When YTaO4 in P21 is calculated with PBEsol, the volume is 11.7 Å³/atom. In experiments on YTaO4 (P2/c), the volume is 12.21 Å³/atom (diffraction).